Simulation summary

Formula	Space group	System	Method	Remark	Result	experimental value
cubic LiBr	F-43m	-	TPSS	-	theoretical minimum direct band gap 5.345 eV	LiBr (Fm-3m): band gap = 7.6 eV
B2 MnRh	-	-	DFT-PBE	-	elastic modulus C44 107.0 GPa; highest spin magnetic moment among all atomic sites 3.484 μ_B; Poisson's ratio from the Hill-averaged bulk and shear moduli 0.298; polycrystalline P-wave velocity 5.636 km/s; vt (polycrystal) 3.024 km/s; Debye characteristic temperature from elastic data 417.6 K	MnRh (tetragonal CuAu (L1_0) type, P4/mmm): ordered moment = 2.3 μB (for Mn, 77 K, neutron diffraction)
orthorhombic ordered Cd₀.₅Hg₀.₅Se₀.₅Te₀.₅	Pmm2	-	revPBE+D3(BJ)	-	average volume per atom 31.7 Å3/atom	-
monoclinic ordered GeZr₀.₅Ti₀.₅O₄	P2	(001) biaxial strain, ε = -1.5%	rigid-ion Morse (force field)	-	average volume per atom 11.5 Å3/atom	-
rhombohedral LaSb₅O₁₂	R-3m	(0001) biaxial strain, ε = +1.5%	DFT-PBEsol	doubtful	mh* (harmonic average over directions) 1.984 mₑ	-
monoclinic In₂GeSiO₇	Cm	-	SevenNet-0 (machine-learned potential)	-	bulk modulus B 134 GPa	-
trigonal ordered Cd₀.₅Hg₀.₅S	P3m1	+2.4% biaxial strain in (10-10), no Poisson relaxation	DFT (LDA)	-	energy relative to the unstrained structure 12.23 meV/atom; mean in-plane stress (negative in compression) 3.155 GPa	-
orthorhombic Mn₂FePtNi₁₂	Pmmm	-	MACE-MPA-0 (machine-learned potential)	-	bulk modulus B 194 GPa	-
tetragonal ordered Sc₀.₂₅Ga₀.₂₅Al₀.₅N	P4/mmm	-	DFT-r2SCAN	doubtful	low-frequency dielectric constant 46.1	-
cubic La₂Si₂O₇	Fd-3m	-	DFT-HSE06	-	theoretical band gap Eg 5.48 eV	-
monoclinic ordered In₀.₅Ga₀.₅AlO₃	Cm	(100) biaxial strain, ε = +4.5%	DFT-PBEsol	-	average volume per atom 11.3 Å3/atom	-
Ba2CuO2Cl	R-3m	+2% biaxial strain in the (0001) plane, other dimensions held	DFT-PBEsol	without LO-TO splitting	highest-frequency Γ mode without LO–TO splitting 636 cm^-1	-
Mg2STe	P4/mmm	at 4 GPa	DFT-r2SCAN	doubtful	mh* (harmonic average over directions) 0.392 mₑ	-
L12 MgAg₃	-	-	DFT-PBE	-	frequency of the lowest Γ-point optical mode (negative values denote imaginary frequencies) 96.02 cm^-1	-
PdAg5Sn2	Pmm2	+3% biaxial strain in the (100) plane	DFT-PBE	doubtful	DOS within ~0.2 eV of EF 0.281 states/eV per atom; energy relative to the unstrained structure 12.16 meV/atom	-
BP	P63/mmc	-	DFT (LDA)	-	elastic modulus C44 7.49 GPa; Poisson's ratio from the Hill-averaged bulk and shear moduli 0.232	BP (F-43m): Poisson's ratio = 0.15 (polycrystal, derived from nanoindentation modulus and X-ray bulk modulus)
Mn3Fe9Co4	Pmmm	+1.5% uniaxial strain along [001]	DFT-PBE	-	net magnetization 2.05 μB per atom	-
zincblende ZnS	F-43m	-	DFT-r2SCAN	doubtful: it includes the strain energy of another functional's geometry	energy difference ΔE with respect to the R3m phase -1.63 meV/atom	-
orthorhombic VGeO₄	Cmmm	-	DFT-PBE	without LO-TO splitting	highest-frequency Γ mode without LO–TO splitting 762 cm^-1	-
monoclinic CoPtNi₂Si₄	Pm	-	PET-OMat-S (machine-learned potential)	-	GH 72.98 GPa; Young's modulus (Voigt–Reuss–Hill average) 192.0 GPa	-
tetragonal perovskite PbTiO₃	-	(100) biaxial strain, ε = +1.2%	DFT-PBE	-	average volume per atom 14.2 Å3/atom	unstrained PbTiO3 (P4mm): volume = 12.63 Å³/atom (diffraction)
Cu2O	Pn-3m	+1.5% uniaxial strain along [111]	PBE+U	without LO-TO splitting	highest-frequency Γ mode without LO–TO splitting 593 cm^-1	unstrained Cu2O (cuprite, Pn-3m): highest zone-centre phonon = 605 cm⁻¹ (single crystal, infrared reflectance with Kramers-Kronig transformation)
tetragonal Sr₂TiVO₆	P4/mmm	(100) biaxial strain, ε = +0.8%	DFT-PBE	-	net magnetization 0.10 μB per atom	-
NbZrS2Te2	-	sheet, -1.2% biaxial strain in its plane	DFT-r2SCAN	-	work function Φ 4.84 eV	-